Computed values

| formula | symmetry | case | theory | remark | result | observed |
|---|---|---|---|---|---|---|
| MgScAlO4 | R3m | - | r2SCAN+rVV10 | - | average volume per atom 10.7 Å³ per atom | - |
| indium bismuth antimonide (In2BiSb) | I-42d | - | r²SCAN | only rough, in a semimetal | ratio of the second-largest to the largest principal plasma energy 0.97 | - |
| sulvanite-type copper niobium selenide | - | - | r²SCAN | - | a-axis lattice thermal conductivity at 300 K (r2SCAN, phonon BTE) 5.61 W m⁻¹ K⁻¹; r2SCAN lattice thermal conductivity κ_L in the b direction at 300 K from the phonon Boltzmann equation 5.61 W m⁻¹ K⁻¹; κ_ph ∥ c (300 K, BTE, r2SCAN) 5.61 W m⁻¹ K⁻¹; phonon mean free path at which the normalized cumulative κ_L reaches 0.5 (BTE with r2SCAN, T = 300 K) 91.8 nm; κ_L (avg., isotopically pure, 300 K, r2SCAN-BTE) 5.70 W m⁻¹ K⁻¹; four-phonon scattering fraction for heat-carrying modes at 300 K from the Boltzmann transport equation with r2SCAN 11.5 % | - |
| C2N3Sc8 | C2/m | - | r²SCAN | - | net spin moment 0.19 μ_B/atom | - |
| Hf9W4Co intermetallic | P6_3/mmc | - | r²SCAN | - | ratio of the second-largest to the largest principal plasma energy 0.66; flat-surface absorptance averaged over the solar spectrum 40 %; luminous transmittance in daylight (200 nm film) 0.00 %; plasmonic quality factor −ε_1/ε_2 at 555 nm 0.00; reflectance at 555 nm 54 %; polarization contrast in reflectance at 555 nm 3 points | - |
| silver zinc oxide (Ag2ZnO4) | I4_1/amd | - | r2SCAN+U | - | net spin moment 0.00 μ_B/atom | - |
| chalcopyrite magnesium silicon arsenide | - | - | phonons at Γ and the response to a field (r2SCAN+rVV10) | - | ε_s (AMSET input) 10.8; effective polar optical phonon energy 44 meV | - |
| Cd5TeS4 | I-4m2 | (001) surface | r2SCAN+rVV10 | - | E_surf 0.58 J/m2 | - |
| strontium nickel tungstate (Sr2NiWO6) | I4/m | - | r2SCAN+U | - | highest magnetic moment on any atom 1.71 μB; saturation magnetic polarisation J_s 0.00 T; energetic preference for ferromagnetism over the lowest-lying alternative ordering -13 meV per magnetic atom | ordered moment = 1.9 μB (tetragonal B-site ordered double perovskite, for Ni, 1.5 K, neutron powder diffraction) |
| yttrium indium nitride (Y6In2N) | Fm-3m | - | r²SCAN | the magnetic order is undecided | highest magnetic moment on any atom 0.03 μB; saturation magnetic polarisation J_s 0.03 T; spin polarization ratio at the Fermi energy (absolute value) 15 % | - |
| NiMnIn2O6 | P21/c | (111) surface | r2SCAN+U | - | E_surf 1.33 J/m2 | - |
| Cu4Au3Al2 | P-1 | - | r²SCAN | - | incompressibility 151 GPa | - |